Simulation summary

Formula; Space group; System; Functional; Remark; Result; measured
RuPBr; P-6m2; at 1.5 GPa; HSE03; -; computed bandgap 0.0 eV; -
SnSSe; -; two-dimensional crystal; PW91; doubtful; EA 5.2 eV; -
corundum V2O3; -; +1.5% equibiaxial strain in (0001); GGA-PBEsol; -; average volume per atom 10 Å^3/atom; unstrained V2O3 (R-3c): volume 9.86 Å³/atom (diffraction)
Ta2CS; R-3m; -1.2% equibiaxial strain in (10-10); r²SCAN; -; average volume per atom 14 Å^3/atom; -
Sr2CaF6; Immm; under 5 GPa; PBE+D4; -; conduction-band effective mass 0.53 m_e; -
wurtzite AlSb; -; -; MACE-MPA-0 (machine-learned potential); without LO-TO splitting; top zone-centre optical mode 278 cm-1; AlSb (F-43m): highest zone-centre phonon 319 cm⁻¹ (infrared reststrahlen reflectivity)
KNaPbN2; P-4m2; +1.5% uniaxial strain along [110]; rev-vdW-DF2; doubtful; D(E) averaged from about 0.2 eV below to about 0.2 eV above E_F 0.191 states/eV per atom; -
TaSTe; P-6m2; -; rev-vdW-DF2; -; "crystal density 8.394 g/cm³; average nearest-neighbor distance ⟨d_NN⟩ 2.650 Å; cell length a 3.418 Å; lattice parameter c 13.32 Å; mean distance between the tantalum site and the 6 closest atoms 2.650 Å"; -